Task: estimate the PET-MAD-S 1.6+D3(BJ) (machine-learned potential) result for Bi2SSeTe in R3m.
Answer: shear modulus (Hill average) 21.33 GPa, Young's modulus (Hill average) 53.55 GPa, elastic constant C11 80.66 GPa, elastic constant C12 23.97 GPa, elastic constant C13 22.78 GPa and elastic constant C33 42.91 GPa

Task: estimate the Stillinger-Weber (force field) result for Cd2SeTe in P2.
Answer: shear modulus (Hill average) 16.55 GPa and Young's modulus (Hill average) 45.15 GPa

Q: What does PET-MAD-S 1.6 (machine-learned potential) give for Ga2AlN2Sb in P3m1 (remark: doubtful: the cell is unstable against strain in DFT)?
A: The shear modulus (Hill average) is 30.95 GPa, the Young's modulus (Hill average) is 82.26 GPa, the elastic constant C11 is 210.2 GPa, the elastic constant C12 is 89.67 GPa, the elastic constant C13 is 3.94 GPa and the elastic constant C33 is 144.9 GPa.

Q: What does PET-OMat-S (machine-learned potential) give for Fe3Pd in P-3m1?
A: The shear modulus (Hill average) is 85.75 GPa, the Young's modulus (Hill average) is 214.0 GPa, the elastic constant C11 is 302.9 GPa, the elastic constant C12 is 116.5 GPa, the elastic constant C13 is 50.61 GPa and the elastic constant C33 is 251.1 GPa.

Task: estimate the MACE-MPA-0 (machine-learned potential) result for Ba2SrTi3O9 in P3m1.
Answer: shear modulus (Hill average) 54.11 GPa, Young's modulus (Hill average) 139.8 GPa, Poisson's ratio (Hill average) 0.292, longitudinal speed of sound in a polycrystal 5.789 km/s, transverse speed of sound in a polycrystal 3.139 km/s and elastic Debye temperature 442.3 K

Q: What does PET-OMAD-S (machine-learned potential) give for ordered Ga0.5In0.5Sb in F-43m?
A: The shear modulus (Hill average) is 22.38 GPa, the Young's modulus (Hill average) is 57.30 GPa, the highest zone-centre vibration of the computed cell is 196.6 cm⁻¹, the energy relative to the P-4m2 order is 6.096 meV/atom, the Poisson's ratio (Hill average) is 0.280 and the Vickers hardness (empirical estimate) is 3.379 GPa.

Task: estimate the PET-OMat-S (machine-learned potential) result for TaMo5N6 in Cm.
Answer: shear modulus (Hill average) 152.9 GPa and Young's modulus (Hill average) 400.5 GPa

Q: What does MACE-MPA-0 (machine-learned potential) give for NiCdInZn in P4mm?
A: The shear modulus (Hill average) is 12.70 GPa, the Young's modulus (Hill average) is 36.07 GPa, the elastic constant C11 is 77.07 GPa, the elastic constant C12 is 74.68 GPa, the elastic constant C13 is 70.79 GPa and the elastic constant C33 is 98.79 GPa.

Q: What does MACE-MPA-0 (machine-learned potential) give for CdTiO2Se in P4/mmm?
A: The shear modulus (Hill average) is 49.31 GPa, the Young's modulus (Hill average) is 126.4 GPa, the elastic constant C11 is 326.2 GPa, the elastic constant C12 is 90.32 GPa, the elastic constant C13 is 28.68 GPa and the elastic constant C33 is 95.20 GPa.

Q: What does DFT-PBEsol give for In2AlAs3 in P3m1 (on the lattice of In2AlSb3)?
A: The shear modulus (Hill average) is 22.82 GPa, the Young's modulus (Hill average) is 47.89 GPa, the elastic constant C11 is 49.10 GPa, the elastic constant C12 is 3.41 GPa, the elastic constant C13 is -0.04 GPa and the elastic constant C33 is 54.62 GPa.

In the lab, ZnTe (F-43m) shows a shear modulus of 23.5 GPa. In the lab, ZnTe (zincblende, F-43m) shows a Young's modulus of 64 GPa (isotropic polycrystal average).
Task: estimate the DFT (LDA) result for hexagonal ZnTe in P6_3mc.
Answer: shear modulus (Hill average) 25.86 GPa, Young's modulus (Hill average) 67.08 GPa, elastic constant C11 92.14 GPa, elastic constant C12 40.80 GPa and elastic constant C13 30.04 GPa

Task: estimate the PET-MAD-S 1.6+D3(BJ) (machine-learned potential) result for 6H-GeC in P6_3mc (P63mc starting geometry (form 1)).
Answer: shear modulus (Hill average) 151.1 GPa, Young's modulus (Hill average) 356.0 GPa, energy relative to the P3m1 structure -1.28 meV/atom, Poisson's ratio (Hill average) 0.178, Vickers hardness (empirical estimate) 22.81 GPa and longitudinal speed of sound in a polycrystal 8.050 km/s

Q: What does DFT-r2SCAN give for HfPN3 in Amm2?
A: The shear modulus (Hill average) is 71.91 GPa, the Young's modulus (Hill average) is 191.0 GPa, the Poisson's ratio (Hill average) is 0.328, the longitudinal speed of sound in a polycrystal is 6.898 km/s and the transverse speed of sound in a polycrystal is 3.490 km/s.

Task: estimate the PET-OMat-S (machine-learned potential) result for In3Sn in I4/mmm.
Answer: shear modulus (Hill average) 4.93 GPa, Young's modulus (Hill average) 14.19 GPa, elastic constant C11 40.12 GPa, elastic constant C12 37.65 GPa, elastic constant C13 36.25 GPa and elastic constant C33 42.05 GPa

Q: What does SevenNet-l3i5 (machine-learned potential) give for Ba3PbO in Pm-3m (with the lattice vectors of Sr3PbO)?
A: The shear modulus (Hill average) is 21.31 GPa, the Young's modulus (Hill average) is 59.10 GPa, the elastic constant C11 is 123.2 GPa, the elastic constant C12 is 68.98 GPa, the elastic constant C44 is 18.12 GPa and the Poisson's ratio (Hill average) is 0.387.

Q: What does SevenNet-l3i5 (machine-learned potential) give for PdNi2 in Immm?
A: The shear modulus (Hill average) is 56.34 GPa, the Young's modulus (Hill average) is 152.9 GPa, the Poisson's ratio (Hill average) is 0.357, the longitudinal speed of sound in a polycrystal is 5.061 km/s, the transverse speed of sound in a polycrystal is 2.388 km/s and the elastic Debye temperature is 344.4 K.

Task: estimate the MACE-MPA-0 (machine-learned potential) result for NaYBiI in P4/mmm.
Answer: shear modulus (Hill average) 17.82 GPa, Young's modulus (Hill average) 45.84 GPa, elastic constant C11 67.44 GPa, elastic constant C12 39.72 GPa, elastic constant C13 15.20 GPa and elastic constant C33 55.39 GPa

Q: What does DFT-PBEsol give for Cs2Ag2TiTe4 in P4_2/mcm?
A: The shear modulus (Hill average) is 11.69 GPa, the Young's modulus (Hill average) is 29.85 GPa, the elastic constant C11 is 42.95 GPa, the elastic constant C12 is 12.09 GPa and the elastic constant C13 is 15.66 GPa.

Q: What does MACE-MPA-0 (machine-learned potential) give for HfNiZn5 in P4/mmm?
A: The shear modulus (Hill average) is 45.28 GPa, the Young's modulus (Hill average) is 117.5 GPa, the elastic constant C11 is 153.9 GPa, the elastic constant C12 is 44.19 GPa, the elastic constant C13 is 86.32 GPa and the elastic constant C33 is 135.6 GPa.

Task: estimate the DFT (LDA) result for K4SnS4 in P-43m.
Answer: shear modulus (Hill average) 10.39 GPa, Young's modulus (Hill average) 27.62 GPa, elastic constant C11 46.95 GPa, elastic constant C12 17.02 GPa and elastic constant C44 8.11 GPa

Experiment gives HgSe (F-43m) a shear modulus of 14.8 GPa (isotropic average of measured elastic constants), a C11 of 59.5 GPa (300 K, 10 MHz ultrasonic pulse-echo), a C12 of 44 GPa (cubic), a C44 of 22 GPa (single crystal, 298 K) and a Poisson's ratio of 0.361 (isotropic average of measured elastic constants).
Task: estimate the SevenNet-0+D3(BJ) (machine-learned potential) result for zinc-blende HgSe in F-43m.
Answer: shear modulus (Hill average) 7.65 GPa, Young's modulus (Hill average) 21.79 GPa, elastic constant C11 53.44 GPa, elastic constant C12 45.39 GPa, elastic constant C44 11.73 GPa and Poisson's ratio (Hill average) 0.424

Task: estimate the PBE+D3(BJ) result for InTe in P6_3/mmc.
Answer: shear modulus (Hill average) 12.78 GPa, Young's modulus (Hill average) 32.33 GPa, elastic constant C11 50.00 GPa, elastic constant C12 16.33 GPa and elastic constant C13 10.67 GPa

Q: What does PET-OMat-S (machine-learned potential) give for Na2O in Pn-3m?
A: The shear modulus (Hill average) is 16.76 GPa, the Young's modulus (Hill average) is 41.41 GPa, the elastic constant C11 is 35.48 GPa, the elastic constant C12 is 21.34 GPa, the elastic constant C44 is 29.49 GPa and the Poisson's ratio (Hill average) is 0.235.

Task: estimate the PET-OMat-S (machine-learned potential) result for Nb3WC2 in Cm.
Answer: shear modulus (Hill average) 100.9 GPa, Young's modulus (Hill average) 264.1 GPa, Poisson's ratio (Hill average) 0.308, longitudinal speed of sound in a polycrystal 6.121 km/s, transverse speed of sound in a polycrystal 3.222 km/s and elastic Debye temperature 446.6 K